DFT results

Formula	Space group	System	Functional	Calculated band gap Eg [eV]	experiment
Ta2SbO6F	Imma	start: r²SCAN	GW (G0W0 from r2SCAN)	3.6	-
strontium tungsten nitride (SrWN3)	P1, no. 1	-	HSE06 hybrid DFT	2.0	-
post-perovskite CaIrO3	-	-	HSE06 hybrid DFT	1.3	band gap 0.34 eV (post-perovskite, resistivity)
AgI	F-43m	-	HSE06 hybrid DFT	2.5	band gap 2.8 eV (zincblende)